We ran r2SCAN+SOC on a (1 0 1)-oriented surface of Zr4AlAs in P4/mcc (film thickness 4.2 Å) and found that its density of states within about 0.2 eV of the Fermi level is 1.174 states/eV per atom.
We ran DFT (r2SCAN) on silicon incorporated on the arsenic sublattice (Si_As) in Sc4AsTe3 in Cmmm (1 in every 4 substituted) and found that its density of states within about 0.4 eV of the Fermi level is 0.546 states/eV per atom.
We ran DFT-PBEsol on a neutral Mg interstitial in Mg2Rh2Zn in P4/mbm (40-atom cell) and found that its density of states within about 0.4 eV of the Fermi level is 0.399 states/eV per atom.
When a neutral Cu-on-In antisite (site 3 of 3) in Pd6CuIn5 in C2/m (24-atom cell) is calculated with DFT-PBEsol, the density of states within about 0.4 eV of the Fermi level is 0.383 states/eV per atom.
When Ti4CrGa3 in I4/mmm is calculated with hybrid DFT (HSE06) (remark: doubtful: it includes the strain energy of another functional's geometry), the formation energy is -0.3 eV per atom.
When the (100) surface of MgCo2B2 in I4/mmm (5.1 Å film) is calculated with SCAN+rVV10, the work function is 4.7 eV.
When the (100) surface of Ca3RhCu in Pmmn (12.6 Å film) is calculated with DFT (r2SCAN), the calculated band gap is 0.0 eV.
When a (1 1 0)-oriented surface of Hf2FeCu in P4/mmm (film thickness 6.6 Å) is calculated with DFT (r2SCAN) (remark: doubtful), the work function is 4.1 eV.
In the lab, HfO2 (P21/c) shows a volume of 11.53 Å³/atom (diffraction). When rutile HfO2 in P42/mnm is calculated with DFT (r2SCAN), the volume is 13 Å³ per atom.
When a (11-20)-oriented surface of CsLuTe2 in R-3m (film thickness 6.6 Å) is calculated with r2SCAN+SOC, the calculated smallest direct gap is 1.423 eV.
When Ir2AuTe4 in Fd-3m is calculated with BLYP, the density of states within about 0.4 eV of the Fermi level is 0.390 states/eV per atom.
When a neutral La interstitial in La2MoO6 in P21/c (36-atom cell, from the pure elements) is calculated with hybrid DFT (HSE06), the formation energy is -4.0 eV.